Formula	Symmetry	System	Functional	Remark	Result	experiment
Ga3Ta	No. 139	-	PBEsol	-	softest optical mode frequency at q = 0 (negative if unstable) 89.04 cm-1	-
Co4ZnMgO8	No. 216	-	PBEsol+U	-	effective mass of electrons 0.86 m0	-
Pt3Co3Fe2	No. 115	-	LAK	-	magnetic moment per atom 1.63 μB/atom	-
TiZrLi4Si2O10	No. 99	biaxial ε∥ = -2.4%, (001) plane	PBEsol	-	lattice parameter a 6.432 angstrom; unit cell dimension c 4.500 angstrom; calculated density 3.416 g/cm^3; average nearest-neighbor distance 1.765 angstrom; shortest bond length from Ti to its first coordination sphere 1.703 angstrom; distance from titanium to the furthest atom in its first coordination sphere 1.703 angstrom	-
Hf3Zr2C2N3	Cm	+3% biaxial strain in the (100) plane, other dimensions held	PBE	-	mean density of states in a window of roughly ±0.2 eV centred on EF 0.260 states/eV per atom; elastic strain energy 38.43 meV per atom; average of the two in-plane principal stresses (tension taken as positive) 15.79 GPa	-
CaAl2HfO6	P4/mmm	-	HSE06@PBE	-	theoretical minimum direct energy gap 4.814 eV	-
Ag2S	Fm-3m	-	PBEsol	-	relative energy vs. the Cmcm polymorph 58.52 meV per atom	-
ordered Sn0.5Ge0.5O2	No. 65	-	SevenNet-0 (machine-learned potential)	-	atomic volume 11.1 Å³/atom	-
SnO2	No. 154	-	PBEsol	-	atomic volume 16.5 Å³/atom	SnO2 (P42/mnm): volume = 11.91 Å³/atom (diffraction)
AuNaO2	No. 164	-	MACE-MPA-0 (machine-learned potential)	-	atomic volume 13.6 Å³/atom	-
BN	No. 42	biaxial ε∥ = -1.2%, (010) plane	rev-vdW-DF2	-	softest optical mode frequency at q = 0 (negative if unstable) 737.4 cm-1	-
TiPbO2Te	No. 123	-	PBE	-	calculated density 7.279 g/cm^3; average nearest-neighbor distance 2.375 angstrom; lattice parameter a 4.116 angstrom; unit cell dimension c 5.584 angstrom; mean distance between the tellurium site and the 6 closest atoms 2.871 angstrom	-
MnZnSSe	No. 160	-	PBE+rVV10L	-	theoretical band-gap energy 0.00 eV	-
In2TeSe	R3m	-	optB88-vdW	-	formation energy per atom -0.39 eV per atom	-
SnZrMg4Si2N8	No. 1	-	PBE	-	atomic volume 12.4 Å³/atom	-
cubic Cs3Sb	-	-	LDA	-	formation energy per atom -0.47 eV per atom	-
Ag	-	-	MACE-MPA-0 (machine-learned potential)	-	atomic volume 18.0 Å³/atom	volume = 16.87 Å³/atom (diffraction)
ordered FeAs0.5Sb0.5	No. 38	biaxial ε∥ = +3%, (001) plane	PBEsol	-	magnetic moment per atom 0.58 μB/atom	-
Al3Ti5N8	No. 12	-	PBEsol	-	mean density of states in a window of roughly ±0.4 eV centred on EF 0.321 states/eV per atom	-
B2 FeSi	-	-	WC	-	theoretical band-gap energy 0.00 eV	FeSi (cubic, P213): band gap = 0.06 eV (single crystal, electrical resistivity)
Gd2OSe2	No. 62	-	HSE06	-	magnetic moment per atom 2.80 μB/atom	-
Sn2Co3Mn3	No. 115	(001) biaxial strain, ε∥ = -2.4%, ε⊥ = 0	WC	-	mean density of states in a window of roughly ±0.2 eV centred on EF 1.294 states/eV per atom; spin polarisation in the vicinity of the Fermi level -29.28 %; maximum site-projected spin moment 2.701 μ_B	-
NaRbH2O2	No. 6	(001) biaxial strain, ε∥ = +3%, ε⊥ = 0	r2SCAN	-	theoretical minimum direct energy gap 3.090 eV	-
rutile CoF2	-	(001) biaxial strain, ε∥ = +1.6%, ε⊥ = 0	LDA	without LO-TO splitting	highest Γ-point phonon frequency 458 cm-1	-
Mg3Zr2O7	Cmc21	-	SevenNet-0 (machine-learned potential)	without LO-TO splitting	highest Γ-point phonon frequency 704 cm-1	-
Cd2ZnSTe2	Imm2	-1% biaxial strain in the (001) plane	PBE+D3	-	elastic strain energy 0.884 meV per atom; average of the two in-plane principal stresses (tension taken as positive) -0.487 GPa	-
Sn2In2Au	No. 15	[001] axis strained uniaxially by +3.6%	r2SCAN	-	mean density of states in a window of roughly ±0.2 eV centred on EF 0.418 states/eV per atom; axial stress under uniaxial loading (tensile positive) 1.707 GPa	-
Ta2LiKO6	No. 146	biaxial ε∥ = +2.4%, (0001) plane	GLLB-SC	-	effective mass of electrons 0.84 m0	-
Zn2MgO3	No. 156	biaxial ε∥ = +3%, (10-10) plane	rigid-ion Morse (force field)	-	atomic volume 12.0 Å³/atom	-
Ga6P5As	P-4m2	-	HSE06@PBE	-	theoretical band-gap energy 2.10 eV	-
W3Nb2	Fmmm	-	PET-OMAD-S (machine-learned potential)	-	formation energy per atom -0.01 eV per atom	-
Sb2S3	-	ultrathin sheet, +0.8% uniaxial strain along the shortest lattice vector	PBE+D4	-	EA 5.03 eV	-